DFT (PBE) predicts that Zn$_3$SiO$_5$ in P4/nmm, #129 ((001) biaxial strain, ε = -1%) has a theoretical min. direct gap of 1.793 eV.
hybrid DFT (HSE06) gives a sheet of InS (-2.4% uniaxial strain along a shortest lattice vector) a theoretical min. direct gap of 3.107 eV.
GW (G₀W₀@PBE) gives ordered MgSe$_{0.25}$Te$_{0.75}$ in P3m1, #156 ((0001) biaxial strain, ε = +1%) a theoretical min. direct gap of 3.163 eV.
GW (G₀W₀@PBE) gives ordered Mg$_{0.5}$Zn$_{0.5}$O in P$\bar{4}$m2, #115 ((001) biaxial strain, ε = -2%) a theoretical min. direct gap of 3.865 eV. Experimentally, Mg0.5Zn0.5O (alloy, P63mc) has a band gap of 4.5 eV (film).
DFT (PBE) predicts that Sr$_2$NbGaO$_6$ in Fm$\bar{3}$m, #225 has a theoretical min. direct gap of 3.350 eV. In the lab, Sr2NbGaO6 (I4/m) shows a band gap of 3.8 eV (powder, diffuse reflectance).
B3LYP gives YSc$_3$AlN$_5$ in I4mm, #107 a theoretical min. direct gap of 1.607 eV.
DFT (LDA) predicts that ScAlO$_3$ in C2/m, #12 ((001) biaxial strain, ε = +4.5%) has a theoretical min. direct gap of 3.890 eV.
DFT (PBE) predicts that Sn3HfO8 in Cmmm (on the lattice of Sn3GeO8) has a theoretical min. direct gap of 2.271 eV.
HSE06@PBE predicts that In$_2$GaAl$_2$Sb$_5$ in Cm, #8 ((001) biaxial strain, ε = -4.5%) has a theoretical min. direct gap of 1.007 eV.
DFT (PBEsol) gives rutile (TiO$_2$) (shear strain of +3.6% between the [110] and [001] directions) a theoretical min. direct gap of 1.841 eV. Experiment gives unstrained TiO2 (rutile, P42/mnm) a smallest direct gap of 3.2 eV.
DFT (PBEsol) gives ordered Ge$_{0.375}$Si$_{0.625}$ in Amm2, #38 a theoretical min. direct gap of 0.491 eV.
DFT (PBE) predicts that ordered Cs$_{0.5}$Li$_{0.5}$Te in P6$_3$/mmc, #194 (remark: doubtful: the gap is so narrow that the bands may be crossed or inverted) has a theoretical min. direct gap of 0.056 eV.
HSE06@PBE gives YInGa$_2$O$_6$ in R3, #146 ((10$\bar{1}$0) biaxial strain, ε = +3%) a theoretical min. direct gap of 3.476 eV.
HSE06@PBE predicts that NaCl (uniaxial [111] strain of +3%, laterally clamped) has a theoretical min. direct gap of 6.326 eV. Measurements on unstrained NaCl (NaCl structure, Fm-3m) find a band gap of 8.6 eV.
hybrid DFT (HSE06) gives Ca$_2$TiSnO$_6$ in Amm2, #38 a theoretical min. direct gap of 4.800 eV.
GW (G₀W₀@LDA) predicts that tetragonal BaTiO$_3$ in P4mm, #99 has a theoretical min. direct gap of 3.938 eV. Measurements on it find a smallest direct gap of 3.13 eV (tetragonal, single crystal, 298 K, from k^2 extrapolation, optical absorption edge).